Simulation summary

PET-OMat-S (machine-learned potential) run on VWB4 in P-6m2 finished: lowest optical phonon at the zone centre (negative if imaginary) = 105.8 cm⁻¹
MACE-MPA-0 (machine-learned potential) run on MgHfO3 in Cmce, orthorhombic finished: bulk modulus = 120 GPa
LDA run on rock-salt HfN in Fm-3m finished: volume = 11 Å³/atom [lab value: volume 11.53 Å³/atom (diffraction)]
GGA-PBEsol run on Sn2SiGeO8 in P1, triclinic, under biaxial strain of -0.8% in the (010) plane finished: longest distance from Ge to its first shell of neighbours = 1.752 Å, strain normal to the (010) plane = 0.633 %
GGA-PBEsol run on SnSiC2 in P-4m2 finished: volume = 13 Å³/atom
GGA-PBEsol run on 1T-VTe2 in P-3m1, on the lattice of PtTe2 (remark: doubtful) finished: mean Fermi velocity = 2.664 10⁵ m/s
LDA run on PtAu7 in Fm-3m, cubic finished: lowest optical phonon at the zone centre (negative if imaginary) = 59.27 cm⁻¹
GGA-PBEsol run on CdHg2Te3 in Imm2, orthorhombic, under biaxial strain of -1.2% in the (001) plane finished: volume = 34 Å³/atom